DFT results

1. tetragonal Fe₄LuGe₂(100) surface [P4₂/mnm], 7.0-Å-thick slab: HSE12 (remark: doubtful) WF 4.9 eV
2. orthorhombic CuScSrSSe₂ [Cmcm]: HSE06 hybrid DFT calculated band gap 1.6 eV
3. hexagonal SnIrSc(10-10) surface [P-62m], 19.5-Å-thick slab: r2SCAN+D3(BJ) γ_surf 1.9 J m-2
4. Sc2Pt2Ga, (100) film, about 8 Å thick (on the ordered crystal's own axes): optPBE-vdW average DOS within approximately ±0.2 eV of the Fermi level 0.764 states/eV per atom
5. cubic InZnNiPd(110) surface [F-43m], 4.3-Å-thick slab: DFT (PBEsol) calculated band gap 0.0 eV
6. hexagonal ZnMgSr(11-20) surface [P-6m2], 7.2-Å-thick slab: DFT (PBEsol) WF 3.0 eV
7. hexagonal Ti₂SiN [P6₃/mmc], Bi substitutional on Si (Bi_Si), 1 out of 8: PBEsol+DMFT largest paramagnetic-state d-shell local moment at long times 0.108 Bohr magnetons, largest unscreened (instantaneous) d-shell local moment 1.568 Bohr magnetons
8. Sr2NiRu3Ge4 [C222]: HSE06 hybrid DFT ΔH_f -0.6 eV/atom
9. tetragonal Sn₂Cu₂PtNiSc₂ [P-4m2]: DFT (PBEsol) (remark: doubtful) reflectance R at λ = 589 nm 53.94 %, real refractive index (589 nm) 2.786
10. corundum-type V₂O₃ [R-3c], Mn substitutional on vanadium (Mn_V), 25% Mn-doped: DFT (PBEsol) average DOS within approximately ±0.4 eV of the Fermi level 0.717 states/eV per atom, near-E_F spin polarization 60.12 %, net magnetic moment of the simulation cell (spin only) 9.936 Bohr magnetons, maximum site-projected spin moment 3.878 Bohr magnetons
11. RuV₂, (0001)-cut slab, ~13 Å thick ({111} of the parent cubic lattice), outermost V replaced by Nb: DFT (PBEsol) WF 3.5 eV
12. cubic Cr₂ZnTe₄ [Fd-3m], neutral vacancy on the Zn sublattice (V_Zn), simulation box of 28 atoms: r2SCAN+rVV10 average DOS within approximately ±0.4 eV of the Fermi level 0.261 states/eV per atom, near-E_F spin polarization 36.86 %, net magnetic moment of the simulation cell (spin only) 22.87 Bohr magnetons, maximum site-projected spin moment 3.251 Bohr magnetons
13. tetragonal PdRh₄V₅ [P4/mmm]: DFT (PBEsol) average DOS within approximately ±0.4 eV of the Fermi level 1.052 states/eV per atom, shear modulus (VRH average) 111.9 GPa, E_Hill 292.0 GPa, single-crystal elastic constant C11 462.7 GPa, single-crystal elastic constant C12 114.4 GPa, single-crystal elastic constant C13 171.3 GPa
14. monoclinic V₂Sr₂O₇(110) surface [C2/m], 17.6-Å-thick slab: r2SCAN meta-GGA conduction band minimum below the vacuum level 2.8 eV
15. trigonal BiSn₃Cu₂Au₂(11-20) surface [P3m1], 10.7-Å-thick slab: HSE06 hybrid DFT calculated band gap 0.0 eV
16. W: SG4 calculated band gap 0.0 eV; vs lab value: band gap 0 eV (a metal, no gap)
17. monoclinic GaScSi₂O₇ [C2]: SevenNet-l3i5 (machine-learned potential) Debye temperature from elastic constants 627.8 K
18. trigonal Sn₂InTe₃(11-20) surface [P-3m1], 8.8-Å-thick slab: DFT-LDA (remark: doubtful: it includes the strain energy of another functional's geometry) γ_surf 0.4 J m-2
19. A15 Nb3Al [Pm-3n], W substituting for Al, 1 in 8: OFR2 (remark: doubtful: it includes the strain energy of another functional's geometry) substitution energy 0.2 eV
20. orthorhombic Co₄IrFe [Pmmm]: OFR2 (remark: not the ground state) average DOS within approximately ±0.2 eV of the Fermi level 1.218 states/eV per atom, near-E_F spin polarization -31.54 %, maximum site-projected spin moment 2.647 Bohr magnetons
21. tetragonal PtMo₂Ti₃(110) surface [P4/mmm], 6.7-Å-thick slab: DFT (PBEsol) average DOS within approximately ±0.2 eV of the Fermi level 1.264 states/eV per atom
22. BaAu2BiSb [P4/nmm], (100) surface, 4.9 Å film: r2SCAN+rVV10 calculated band gap 0.0 eV
23. hexagonal Al₆Cu₃Sr₂(10-10) surface [P-62m], 13.4-Å-thick slab: rev-vdW-DF2 WF 3.2 eV
24. triclinic ordered Sc₃PTe₁.₅S₀.₅ [P-1]: r2SCAN meta-GGA average DOS within approximately ±0.4 eV of the Fermi level 0.450 states/eV per atom